Q: What does r2SCAN give for AuCu3Sn4 [P-3m1] (+1% uniaxial strain along [11-20])?
A: The unit-cell parameter a is 4.187 Å, the c-axis length is 10.29 Å, the ρ is 9.089 g/cc, the avg. NN distance rNN is 2.619 Å, the smallest first-neighbour distance of tin is 2.701 Å and the first-shell Sn bond distance (max.) is 2.842 Å.

Experiment gives GeS2 (I-42d) at ambient pressure a volume of 22.88 Å³/atom (diffraction).
Task: estimate the PET-MAD-S 1.6+D3(BJ) (machine-learned potential) result for GeS2 [P4_2/nmc] (at 2 GPa).
Answer: atomic volume 21 Å^3/atom

Task: estimate the r2SCAN result for BeMg3S4 [I-42m].
Answer: ρ 2.148 g/cc, avg. NN distance rNN 2.260 Å, unit-cell parameter a 5.477 Å, c-axis length 10.83 Å and mean distance between the magnesium site and the 4 closest atoms 2.442 Å

Q: What does HSE06 give for Cd2HgZnTe4 [Cm] (+3% shear strain between [001] and [010])?
A: The avg. NN distance rNN is 2.749 Å, the smallest first-neighbour distance of mercury is 2.821 Å and the first-shell Hg bond distance (max.) is 2.835 Å.

Task: estimate the r2SCAN result for Cu3Sn [P6_3/mmc] (+2.4% biaxial strain in the (11-20) plane, other dimensions held).
Answer: strain energy 12.19 meV per atom and average in-plane stress (tensile positive) 5.697 GPa

Q: What does PET-OMAD-S (machine-learned potential) give for Pb3SnS2Se2 [Pmm2] (+0.5% uniaxial strain along [100])?
A: The atomic volume is 27 Å^3/atom.

Task: estimate the optPBE-vdW result for Zr4Ir2Co [R-3m].
Answer: DOS within ~0.2 eV of EF 0.723 states/eV per atom, spin polarization near the Fermi level 22.76 % and maximum local spin moment 0.986 Bohr magnetons

Task: estimate the rev-vdW-DF2 result for In8Se3 [R-3m].
Answer: ΔEf -0.2 eV/atom

Task: estimate the r2SCAN result for Cu2CdSiSe4 [Ama2] (on the lattice of Cu2CdSiS4).
Answer: calculated band gap Eg 0.0 eV

Q: What does HSEsol+SOC give for 2H-TaS2 [P6_3/mmc] (+1.2% uniaxial strain along [1-100])?
A: The calculated band gap Eg is 0.0 eV.

Q: What does r2SCAN give for Pd3RuTe6 [Cm] (remark: doubtful: it includes the strain energy of another functional's geometry)?
A: The ΔEf is -0.2 eV/atom.

Task: estimate the PBEsol result for Sr2ZrRuO6 [Fm-3m].
Answer: atomic volume 13 Å^3/atom